Fe2 Nb1 Ti3 [P4/mmm] / RPA@r2SCAN / formation enthalpy: -0.20 eV/atom
Mn5 P3 [I4/mcm] / PBEsol (remark: without LO-TO splitting) / highest Γ-point phonon frequency: 448 1/cm
F2 I2 Mg1 Rb2 [I4/mmm] / r2SCAN / electron effective mass: 0.40 m₀
C1 W1 [I41/amd] / r2SCAN / theoretical density: 14.10 g/cm³ / nearest-neighbor distance averaged over all atoms: 2.129 Å / a: 2.998 Å / c lattice constant: 20.53 Å / ⟨d⟩ from the C site to its 2 NNs: 2.129 Å; vs experiment: C1 W1 (simple hexagonal, P-6m2): density 15.7 g/cm³
Mg4Sn3S7 [Imm2], at 0.5 GPa / HSE06 / longest Mg bond length in the first coordination shell: 2.770 Å / ΔV/V: -0.817 %
1T-VSeS / HSE06 / calculated bandgap energy: 0.00 eV
YTaN2O [P3221] / HSE06 / calculated bandgap energy: 2.91 eV; vs experiment: YTaN2O (alloy, Pnma): band gap 2.1 eV (diffuse reflectance)
C4H5BrN2O [P-1], P = 1 GPa / optB88-vdW (remark: doubtful) / electron effective mass: 3.39 m₀
Bi1 In1 Sb2 Te6 [C2], ordered C2 structure with 58% unlike-atom pairs / LDA / D(E) averaged from about 0.4 eV below to about 0.4 eV above EF: 0.451 states/eV per atom
S4 Se2 V1 W2 [P3m1], AFM stacking of FM (10-10) layers / rev-vdW-DF2 / D(E) averaged from about 0.4 eV below to about 0.4 eV above EF: 0.289 states/eV per atom / maximum atom-resolved spin moment: 0.000 μ_B / energy relative to the solution obtained from ferromagnetic initial spins: 28.66 meV per V atom
Ag2 O1 [Imma] / r2SCAN / mean atomic volume: 16.5 A^3/atom; vs experiment: Ag2 O1 (Pn-3m): volume 17.50 Å³/atom (diffraction)
Ga1 Ni2 S4 [Fd-3m] / optB86b-vdW / D(E) averaged from about 0.4 eV below to about 0.4 eV above EF: 0.696 states/eV per atom
Ni1 Ru5 Si6 [C2/m], +2% [010] uniaxial strain / r2SCAN / D(E) averaged from about 0.4 eV below to about 0.4 eV above EF: 0.410 states/eV per atom / E_strain: 2.992 meV atom⁻¹ / uniaxial stress (tension positive): 4.088 GPa
Ge1 O4 Sn1 [Cm] / PBEsol (remark: doubtful: two programs disagree under PBEsol) / electron effective mass: 0.21 m₀
Cr1 F4 Ge1 [C2/c], P = 3 GPa / HSE06 / net magnetization: 0.67 Bohr magnetons per atom
SrSiNbVO8 [P3] / PBEsol / calculated smallest valence-to-conduction band gap at the same k-point: 3.131 eV
Al1 Ga1 In3 N5 [R3m], -0.75% [11-20] uniaxial strain / HSE06 / calculated bandgap energy: 1.13 eV
B2 Ga1 Lu1 O6 [R-3], under biaxial strain of +1.5% in the (0001) plane / r2SCAN / calculated smallest valence-to-conduction band gap at the same k-point: 5.665 eV
Ge1 Ni6 Sc4 Si1 [P-3m1] / mBEEF / D(E) averaged from about 0.4 eV below to about 0.4 eV above EF: 0.548 states/eV per atom
Cr3 Mn1 Pt12 [Im-3m] / r2SCAN / mean atomic volume: 14.8 A^3/atom
Al2 Ga1 Mg1 Zn1 [I4mm] / PET-OMAD-S (machine-learned potential) / mean atomic volume: 18.0 A^3/atom
Al4 Ga2 In1 N10 Sc3 [C2] / PET-MAD-S 1.6 (machine-learned potential) / mean atomic volume: 12.2 A^3/atom
Cl3 Rb1 [R-3m] / RPA@r2SCAN (remark: doubtful: it includes the strain energy of another functional's geometry) / formation enthalpy: -1.11 eV/atom
Nb1 Pd3 Zn2 [P4/mmm] / LAK (remark: doubtful: it includes the strain energy of another functional's geometry) / formation enthalpy: -0.40 eV/atom